DFT results

DFT-HSE06 predicts that the (001) surface of Y2NiF8 (C2/m) (8.6 Å film) has a calculated band gap of 6.25 eV. DFT-HSE06 predicts that Ga5P2As3 (Imm2) has a calculated band gap of 1.85 eV. Measurements on GaAs0.6P0.4 (alloy, F-43m) find a band gap of 1.91 eV (300 K). DFT-HSE06 predicts that the (110) surface plane of CoRuSc2 (P4/mmm) (6.6 Å thick film) has a calculated band gap of 0.00 eV. HSEsol predicts that Pd2CuAl (Pmmm) has a calculated band gap of 0.00 eV.